First-principles data

BiP3O4F4 (P1) was studied in r2SCAN+D3(BJ) (remark: without LO-TO splitting), where its highest Γ-point phonon frequency equals 1072 cm^-1.
Within HSE06, chalcopyrite copper gallium ditelluride (-3% uniaxial strain along [110]) (remark: without LO-TO splitting) is found to have a highest Γ-point phonon frequency of 214 cm^-1.
orthorhombic CuIrCa (Imma) was studied in PET-OMAD-S (machine-learned potential) (remark: without LO-TO splitting), where its highest Γ-point phonon frequency equals 246 cm^-1.
rhombohedral Pb$_{4}$MgSSe$_{4}$ (R3m) was studied in PBEsol (remark: without LO-TO splitting), where its highest Γ-point phonon frequency equals 286 cm^-1.
monoclinic Bi$_{2}$SrO$_{4}$ (C2/m) (+1% uniaxial strain along [001]) was studied in PET-MAD-S 1.6+D3(BJ) (machine-learned potential) (remark: without LO-TO splitting), where its highest Γ-point phonon frequency equals 678 cm^-1.
Within PET-OMAD-S (machine-learned potential), tetragonal Ga$_{2}$Au$_{2}$Ba (I4/mmm) (remark: without LO-TO splitting) is found to have a highest Γ-point phonon frequency of 163 cm^-1.
Within HSE06, AgAuZnSiSe4 (I-4) (remark: without LO-TO splitting) is found to have a highest Γ-point phonon frequency of 412 cm^-1.
hexagonal InCu$_{6}$Li (P-6m2) was studied in PBEsol (remark: without LO-TO splitting), where its highest Γ-point phonon frequency equals 380 cm^-1.
When unstrained SrRu2O6 (layered hexagonal, Ru honeycomb, P-31m) is measured, the highest zone-centre phonon is 632.5 cm⁻¹ (powder, 300 K, polarized Raman). Within vdW-DF3-opt2, SrRu2O6 (P-31m) (+0.75% shear strain between [1-100] and [0001]) (remark: without LO-TO splitting) is found to have a highest Γ-point phonon frequency of 648 cm^-1.
tetragonal Zn$_{2}$AgTa (P4mm) was studied in PET-OMat-S (machine-learned potential) (remark: without LO-TO splitting), where its highest Γ-point phonon frequency equals 190 cm^-1.
orthorhombic AuIrWV (Pmmm) was studied in HSE06 (remark: without LO-TO splitting), where its highest Γ-point phonon frequency equals 238 cm^-1.
rhombohedral SrBa$_{2}$B$_{2}$O$_{6}$ (R-3m) was studied in PBEsol (remark: without LO-TO splitting), where its highest Γ-point phonon frequency equals 1210 cm^-1.
Within PET-OMat-S (machine-learned potential), hexagonal GaAuZr (P6$_{3}$mc) (remark: without LO-TO splitting) is found to have a highest Γ-point phonon frequency of 203 cm^-1.
cubic PdFe$_{4}$Ti (F-43m) was studied in r2SCAN (remark: doubtful; without LO-TO splitting), where its highest Γ-point phonon frequency equals 406 cm^-1.
spinel titanium disulphide was studied in PBEsol (remark: without LO-TO splitting), where its highest Γ-point phonon frequency equals 381 cm^-1.
Cd3MgSeTe3 (R3m) was studied in r2SCAN (remark: without LO-TO splitting), where its highest Γ-point phonon frequency equals 295 cm^-1.